First-principles data

[DFT (r2SCAN)] ScAl2CNO (space group R-3m): cell volume per atom = 11.1 Å3/atom
[hybrid DFT (HSE06)] LiHfRhGe (space group F-43m): calculated direct band gap = 2.520 eV, harmonic mean of the directional hole effective masses = 0.512 m0
[DFT-PBEsol] β-TaNO: cell volume per atom = 10.6 Å3/atom; vs observed: volume 10.66 Å³/atom (diffraction)
[rev-vdW-DF2] C4H12Br6O4Ta2 (space group P-1), under 1.5 GPa pressure (remark: doubtful): average electron effective mass = 4.31 m0
[PET-MAD-S 1.6 (machine-learned potential)] LaRhIn4Si2 (space group P4/mmm): cell volume per atom = 21.9 Å3/atom
[MN12-SX] Fr2PdF6 (space group Fm-3m): absorption edge at α = 10 μm⁻¹ = 6.986 eV, R at 589 nm = 4.661 %, refractive index n (λ = 589 nm) = 1.551, 589 nm extinction coefficient = 0.000, refractive index n (λ = 193 nm) = 1.849, 193 nm extinction coefficient = 0.000
[rVV10] C28H12F4N4O2S2 (space group P-1), at 2 GPa (remark: doubtful: the cell isn't fully relaxed): cell volume per atom = 10.0 Å3/atom; vs observed: C28H12F4N4O2S2 (P-1) at ambient pressure: volume 11.58 Å³/atom (298 K, diffraction)
[DFT (LDA)] antimony (space group C2/m): calculated band gap Eg = 0.00 eV; vs observed: Sb (amorphous): band gap 0.1 eV